Calculated properties

Crystal  Space group  System  Theory  Remark  Result  measured
ordered FeGe0.25Si0.75  R3, no. 146  (0001) in-plane biaxial strain of +3%  PBE  -  energy difference ΔE with respect to the unstrained lattice 25.42 meV atom⁻¹; average of the two in-plane principal stresses (tension taken as positive) 11.11 GPa  -
Hf1 O6 Sr2 Zr1  Amm2, no. 38  -  PBEsol  without LO-TO splitting  highest Γ-point phonon frequency 788 cm-1  -
ordered Ga0.5Al0.5Sb  P3m1, no. 156  -  r2SCAN  -  D_calc 4.846 g/cc; ⟨dNN⟩ 2.661 Å; unit-cell edge length a 4.354 Å; length of lattice vector c 21.30 Å; average distance from the Sb site to its 4 nearest neighbors 2.665 Å  -
Ag1 Bi2 Cu2 Ni3  Pmm2, no. 25  -  PBE  -  longest Cu bond length in the first coordination shell 2.902 Å  -
Mg3 O7 Zn4  R3m, no. 160  R3m ordered phase, 43% dissimilar pairs  SevenNet-l3i5 (machine-learned potential)  -  cell volume per atom 12.3 Å³/atom  -
Ge6 Si1 Sn5  P3m1, no. 156  (11-20) in-plane biaxial strain of -1%  HSEsol  doubtful: the k-points may have missed a band edge, or a crossing of bands  calculated lowest direct band-gap energy E_dir 0.156 eV  -
Mo2 Pt1 Rh1  Pmm2, no. 25  (100) in-plane biaxial strain of +0.8%  r2SCAN  -  electronic density of states near the Fermi level (within about 0.2 eV) 0.857 states/eV per atom  -
B20 PtAl  P213  -  SCAN  -  electronic density of states near the Fermi level (within about 0.2 eV) 0.151 states/eV per atom  -
As2 B1 Ga1  R3m, no. 160  (10-10) in-plane biaxial strain of +2%  CHGNet 0.3.0 (machine-learned potential)  without LO-TO splitting  highest Γ-point phonon frequency 482 cm-1  -
Co2 Ru1 Si1  Fm-3m, no. 225  -  PBE  doubtful: the cell is unstable against strain in DFT  C11 192.2 GPa; C12 228.8 GPa; C44 78.92 GPa  -
MoSiC2  P63mc  -  PET-OMat-S (machine-learned potential)  -  E_f 0.28 eV/atom  -
lanthanum scandium oxide  P3m1, no. 156  -  SCAN  -  effective mass of electrons 1.00 m_e  -
Cd1 O3 Zn2  Cmc21, no. 36  (001) in-plane biaxial strain of -2%  PBE  -  cell volume per atom 13.5 Å³/atom  -
ordered AlP0.75As0.25  Amm2, no. 38  (001) in-plane biaxial strain of -1.2%  LDA  -  energy difference ΔE with respect to the unstrained lattice 2.450 meV atom⁻¹; average of the two in-plane principal stresses (tension taken as positive) -1.551 GPa  -
KLiSe2  P63/mmc  -  SevenNet-0 (machine-learned potential)  -  E_f -0.89 eV/atom  -
Al2 Pt1 Ti1  Fm-3m, no. 225  -  PET-OMat-S (machine-learned potential)  -  wavenumber of the lowest-lying optical phonon at the Brillouin zone centre (negative if imaginary) 128.9 cm-1  -
Ba2 O6 Ti1 Zr1  Fm-3m, no. 225  -  HSE06  -  calculated lowest direct band-gap energy E_dir 3.819 eV  -
rock salt gallium monoarsenide  Fm-3m, no. 225  -  PBEsol  -  compression modulus 85 GPa  GaAs (cubic, F-43m): bulk modulus = 75 GPa
S1 Se1 Sn1  P2/m, no. 10  uniaxial strain ∥ [001]: +1%  LDA  -  calculated lowest direct band-gap energy E_dir 0.790 eV  -
C7 Ta6 Zr1  R-3m, no. 166  -  PET-OMat-S (machine-learned potential)  -  arithmetic mean of the Voigt and Reuss shear moduli 181.8 GPa; Hill-averaged Young's modulus 452.6 GPa; C11 526.9 GPa; C12 164.9 GPa; C13 196.2 GPa; C33 488.2 GPa  -
Cu1 Ga1 S1 Te1  R3m, no. 160  -  PBE  doubtful: the gap is so narrow that the bands may be crossed or inverted  calculated E_gap 0.07 eV  -
Na5AuO2S  P4/mmm  -2.4% biaxial strain in the (001) plane, other dimensions held  PET-OMAD-S (machine-learned potential)  -  energy difference ΔE with respect to the unstrained lattice 6.163 meV atom⁻¹; average of the two in-plane principal stresses (tension taken as positive) -2.257 GPa  -
BaPtP  P213  +3% uniaxial strain along [111]  PET-OMAD-S (machine-learned potential)  -  energy difference ΔE with respect to the unstrained lattice 5.847 meV atom⁻¹; uniaxial normal stress (compression negative) 2.353 GPa  -
C3 Ge1 Sn4  P-43m, no. 215  -  PET-OMAD-S (machine-learned potential)  -  arithmetic mean of the Voigt and Reuss shear moduli 51.95 GPa; Hill-averaged Young's modulus 132.7 GPa; C11 147.2 GPa; C12 75.34 GPa; C44 66.56 GPa; VRH Poisson's ratio 0.277  -
Al8 Co3 Cu3 Rh2  Pmm2, no. 25  +1.12% shear, axes [100] and [010]  PBEsol  -  net spin moment 0.04 μB/atom  -
Al1 B3 N4  Pmm2, no. 25  -  HSE06@PBE  -  calculated lowest direct band-gap energy E_dir 4.382 eV  -
Ba3ZrTi2O9  Amm2  -  PBE  -  cell volume per atom 14.0 Å³/atom  -
Mo7 Rh1  Amm2, no. 38  -  MACE-MPA-0 (machine-learned potential)  -  E_f 0.23 eV/atom  -
Ir1 La1 Si3  I4mm, no. 107  (001) in-plane biaxial strain of -3%  PBEsol  -  electronic density of states near the Fermi level (within about 0.2 eV) 0.303 states/eV per atom; energy difference ΔE with respect to the unstrained lattice 24.39 meV atom⁻¹; average of the two in-plane principal stresses (tension taken as positive) -7.692 GPa  -
stannic selenide  -  free-standing 2D crystal  r2SCAN  -  ionization potential 6.37 eV  -
lead(II) metasilicate  Pm-3m, no. 221  -  MACE-MPA-0 (machine-learned potential)  -  compression modulus 148 GPa  PbSiO3 (P2/c): bulk modulus = 52 GPa (synchrotron X-ray diffraction in a diamond anvil cell with helium)
ordered Si0.5Ge0.5  P3m1, no. 156  (0001) in-plane biaxial strain of +3.6%  LAK  -  energy difference ΔE with respect to the unstrained lattice 33.85 meV atom⁻¹; average of the two in-plane principal stresses (tension taken as positive) 6.341 GPa  -